RbAgO (I4/mmm), -1% biaxial strain in the (001) plane by DFT (PBE) → V/N 25.4 Å³ per atom; vs experimental value: unstrained RbAgO (I4/mmm): volume 23.74 Å³/atom (diffraction)
Cd2Si2As3I3 (Cm) by rev-vdW-DF2 → V/N 26.9 Å³ per atom